| compound | symmetry | case | functional | remark | result | experimental value |
|---|---|---|---|---|---|---|
| orthorhombic Sn$_2$Fe$_3$Mo$_3$ | Amm2 | uniaxial [001] strain of +1.2% | PBE | - | density of states N(E) averaged over approximately E$_F$ ± 0.2 eV 0.599 states/eV per atom; spin polarisation near the Fermi level 5.54 %; maximum spin magnetic moment on a single atom 2.470 μB | - |
| rhombohedral AgAu | R-3m | - | PBE | - | bulk modulus K 114 GPa | - |
| monoclinic AsP$_2$ | P2$_1$/m | - | PBE+D3(BJ) | - | volume 17 A^3/atom | - |
| monoclinic BiMnS$_2$Cl | C2/m | +1% biaxial strain parallel to (001) | PBEsol | doubtful: the gap is so narrow that the bands may be inverted | harmonic mean of the directional hole effective masses 0.531 mₑ | - |
| PbLa2TiO6 | R-3 | at 1.5 GPa | PBE | - | unit cell dimension a 6.106 Å; unit-cell edge length c 14.07 Å; theoretical density 6.896 g/cm³; mean NN distance 2.116 Å; shortest La nearest-neighbour distance 2.362 Å; longest La bond length in the first coordination shell 2.587 Å | - |
| hexagonal Cd$_3$NiY$_{10}$ | P6$_3$/mmc | - | PBE | - | unit cell dimension a 9.694 Å; unit-cell edge length c 9.715 Å | - |
| tetragonal ScMgS$_2$I | I-4m2 | - | LDA | - | bulk modulus K 60 GPa | - |
| β-Sn$_3$N$_4$ | P6$_3$/m | - | PBE | doubtful: it includes the strain energy of another functional's geometry | formation enthalpy 0.3 eV/atom | - |
| cubic SnTe$_2$O$_6$ | Pa-3 | - | r2SCAN | - | formation enthalpy -1.4 eV/atom | - |
| cubic ZnSO$_4$ | F-43m | P = 3 GPa | PBEsol | - | volume 19 A^3/atom | ZnSO4 (Pnma) at ambient pressure: volume 11.48 Å³/atom (diffraction) |
| rhombohedral ordered Sc$_{0.5}$Al$_{0.5}$N | R-3m | - | LDA | doubtful: it includes the strain energy of another functional's geometry | formation enthalpy -2.1 eV/atom | - |
| cubic perovskite AlYO$_3$ | - | - | PBEsol | - | harmonic mean of the directional hole effective masses 0.735 mₑ | - |
| tetragonal Nb$_2$SrLi$_2$O$_7$ | I4/mmm | uniaxial [001] strain of +1.5% | PBE | - | electron effective mass 0.42 mₑ | - |
| tetragonal MgO$_2$ | P4$_2$/mnm | - | LAK | - | density of states N(E) averaged over approximately E$_F$ ± 0.2 eV 1.533 states/eV per atom | - |
| monoclinic ordered Sc$_{0.8}$Ga$_{0.2}$N | C2/m | +1% biaxial strain parallel to (100) | PBE | - | longest Ga bond length in the first coordination shell 2.247 Å; relative change in the (100) interplanar spacing -0.586 % | - |
| hexagonal GaPtMn | P6$_3$/mmc | +1% strain along [1-100], no Poisson relaxation | PBEsol | - | density of states N(E) averaged over approximately E$_F$ ± 0.2 eV 0.582 states/eV per atom; spin polarisation near the Fermi level -30.06 %; maximum spin magnetic moment on a single atom 3.293 μB; energy difference ΔE with respect to the unstrained lattice 1.173 meV atom⁻¹; longitudinal stress in uniaxial tension (+) or compression (−) 2.599 GPa | - |
| Lu4PdGe8 | Pmm2 | at 10 GPa | PBE | - | computed energy band gap 0.0 eV | - |
| K₂Se₄SiZn | I4̄ | in the K₂CdSiSe₄ lattice | PBE | - | computed energy band gap 2.0 eV | - |
| orthorhombic In$_2$Cu$_2$AgNi$_3$ | Pmm2 | - | PET-OMat-S (machine-learned potential) | - | Hill-averaged shear modulus G$_H$ 38.90 GPa; VRH-averaged elastic modulus E 105.6 GPa | - |
| rhombohedral FePO$_3$ | R3m | -1.5% biaxial (0001) strain at constant perpendicular cell length | PBEsol | - | maximum spin magnetic moment on a single atom 3.714 μB; average in-plane stress (tensile positive) -4.898 GPa | - |
| Sn$_2$ZrSe$_6$ | - | ultrathin sheet | PET-OMat-S (machine-learned potential) | - | formation enthalpy -0.6 eV/atom | - |
| MgGeN2 | P3m1 | +1.6% uniaxial strain along [0001] | PBE | - | volume 12 A^3/atom | - |
| rhombohedral Sb$_2$Te$_3$ | R-3m | -1% biaxial strain parallel to (0001) | CHGNet 0.3.0+D3(BJ) (machine-learned potential) | - | lowest zone-centre optic mode frequency (negative when imaginary) 15.93 1/cm | - |
| BeCr2O4 | Pnma | - | PBE+U | - | maximum spin magnetic moment on a single atom 3.000 μB | ordered moment 2.75 μB (for Cr, 4.2 K, Cr II site) |
| ordered W$_{0.5}$Mo$_{0.5}$S$_2$ | - | ultrathin sheet, with the lattice vectors of WMoSe$_4$ | PBEsol | - | conduction band minimum below the vacuum level 4.7 eV | - |
| tetragonal ordered W$_{0.5}$Mo$_{0.5}$O$_3$ | P4/mmm | - | PBE | - | formation enthalpy -2.0 eV/atom | - |
| hexagonal In$_2$Mg$_2$O$_5$ | P6$_3$/mmc | - | RPBE | - | computed energy band gap 1.6 eV | - |
| orthorhombic Ti$_2$NbHfSi$_4$ | Pmm2 | - | PET-MAD-S 1.6 (machine-learned potential) | without LO-TO splitting | highest Γ-point phonon frequency 392 1/cm | - |
| B1 NaBr | - | - | LDA | - | computed min. direct gap 3.683 eV | band gap 7.7 eV (single crystal) |
| trigonal Ta$_2$MoWS$_8$ | P3m1 | P = 3 GPa | LDA | - | density of states N(E) averaged over approximately E$_F$ ± 0.4 eV 0.323 states/eV per atom | - |
| half-Heusler NiHfSi | - | +1.5% biaxial strain parallel to (001) | PBEsol | - | lowest zone-centre optic mode frequency (negative when imaginary) 235.7 1/cm | - |
| NbS$_2$ | - | ultrathin sheet | r2SCAN | - | density of states N(E) averaged over approximately E$_F$ ± 0.2 eV 0.622 states/eV per atom | - |